{"compound": "CsCl-type RbF", "expt.": "RbF (Fm-3m): band gap = 10.3 eV", "method": "B3LYP", "calculated direct gap Eg,dir [eV]": 8.219}
{"compound": "ordered Na₀.₅Li₀.₅C", "space_group": "Imm2, orthorhombic", "method": "DFT-PBE", "calculated direct gap Eg,dir [eV]": 3.544}
{"compound": "ordered In₀.₅Al₀.₅N", "space_group": "P3m1, trigonal", "expt.": "In0.5Al0.5N (alloy, wurtzite, P63mc): optical gap = 2.56 eV (film, sputtered on sapphire, degenerate n-type 10^20-10^21 cm-3, Burstein-Moss shifted)", "method": "HSE06@PBE", "calculated direct gap Eg,dir [eV]": 1.710}
{"compound": "beta-Li₃Sb", "system": "under biaxial strain of +2.4% in the (111) plane, other dimensions fixed", "expt.": "Li3Sb (Fm-3m): smallest direct gap = 3.1 eV (film, optical)", "method": "GW (G0W0 from PBEsol)", "calculated direct gap Eg,dir [eV]": 2.626}
{"compound": "ordered Cd₀.₇₅Zn₀.₂₅I₂", "system": "sheet", "method": "AM05", "calculated direct gap Eg,dir [eV]": 2.518}
{"compound": "ordered Hg₀.₅Zn₀.₅Se", "space_group": "P3m1, trigonal", "method": "hybrid DFT (HSE06)", "calculated direct gap Eg,dir [eV]": 0.838}
{"compound": "ordered In₀.₅Ga₀.₅P₀.₇₅As₀.₂₅", "space_group": "Pmm2, orthorhombic", "system": "[100] axis strained uniaxially by +2%", "method": "DFT-PBEsol", "calculated direct gap Eg,dir [eV]": 0.553}
{"compound": "PbSiC₂", "space_group": "P-4m2, tetragonal", "method": "HSE06+D3(BJ)", "calculated direct gap Eg,dir [eV]": 2.066}